Computed values

With r2SCAN meta-GGA, we obtain for triclinic Sc$_{2}$InAuO$_{6}$ [P$\bar{1}$, #2] an ε$_{s}$ of 15.6.

Calculations on tetragonal LuB$_{2}$C$_{2}$ [I4/mcm, #140] with DFT (PBEsol) yield a mean density of states in a window of roughly ±0.2 eV centred on E$_{F}$ of 0.163 states/eV per atom, a shear modulus (VRH average) of 119.4 GPa, a VRH-averaged elastic modulus E of 296.4 GPa, an elastic modulus C$_{11}$ of 540.8 GPa, an elastic modulus C$_{12}$ of 260.1 GPa and an elastic modulus C$_{13}$ of 34.44 GPa.

With r2SCAN+D3(BJ), we obtain for monoclinic Sr$_{3}$Ga$_{2}$As$_{4}$ [C2/c, #15] a V/N of 26.6 Å3/atom.

Calculations on monoclinic SiO$_{2}$ (silicon(IV) oxide) [P2$_{1}$/c, #14] (-1.5% equibiaxial strain in (100)) with HSE06 hybrid DFT yield a computed direct band gap of 7.488 eV. Experimentally, unstrained SiO2 (P42/mnm) has an optical gap of 8.75 eV (single crystal, 290 K, optical absorption threshold).

With PET-OMat-S (machine-learned potential), we obtain for monoclinic CaMgHfZrN$_{4}$ [P2/m, #10] a bulk modulus K of 169 GPa.

With PET-OMAD-S+D3(BJ) (machine-learned potential), we obtain for AgHgPSe4 [Pc] a θ$_{D}$ from the mean sound velocity of 197.7 K.

With DFT (PBEsol), we obtain for tetragonal hafnium(IV) oxide (5 GPa) an elastic modulus C$_{33}$ of 390.5 GPa, an elastic modulus C$_{44}$ of 45.89 GPa, a Voigt-Reuss-Hill Poisson ratio ν$_{VRH}$ of 0.322, a longitudinal sound velocity v$_{l}$ (polycrystalline) of 5.702 km s⁻¹, a S-wave velocity of the polycrystalline material of 2.923 km s⁻¹ and a θ$_{D}$ from the mean sound velocity of 444.6 K. In experiments on HfO2 (P21/c) at ambient pressure, the Debye temperature is 484 K (polycrystal, from elastic constants, from sonic-resonance elastic moduli). In experiments on HfO2 (phase not stated) at ambient pressure, the Poisson's ratio is 0.2.

Calculations on Cu2SiSe3 [Imm2] with r2SCAN meta-GGA yield a V/N of 20.7 Å3/atom.

Calculations on hexagonal TaPd$_{3}$ [P6$_{3}$/mmc, #194] with r2SCAN meta-GGA yield an E$_{form}$ of -0.45 eV/atom. As measured, TaPd3 (I4/mmm) has a formation enthalpy of -144.4 kJ/mol (direct synthesis calorimetry at 1473 K).

Calculations on tetragonal TaAl [P4/nmm, #129] (constrained to the WAl lattice) with BLYP yield a mean density of states in a window of roughly ±0.2 eV centred on E$_{F}$ of 0.745 states/eV per atom and a mean Fermi velocity ⟨v$_{F}$⟩ of 4.402 10⁵ m/s.

With r2SCAN+D3(BJ), we obtain for CuSiO3 [Pmma] (-1% biaxial strain in the (001) plane) (remark: not the ground state) a longest center-to-vertex distance in the O coordination polyhedron of 1.656 Å and an out-of-plane strain normal to (001) of 1.289 %.

With HSE06 hybrid DFT, we obtain for monoclinic Cd$_{6}$Te$_{5}$Se [Cm, #8] (+2.25% equibiaxial strain in (010)) an a of 23.19 Å, a b-axis length of 4.501 Å, a c-axis length of 8.123 Å, a density of 5.488 g/cm^3, an average nearest-neighbor distance ⟨d$_{NN}$⟩ of 2.804 Å and a shortest Se nearest-neighbour distance of 2.714 Å.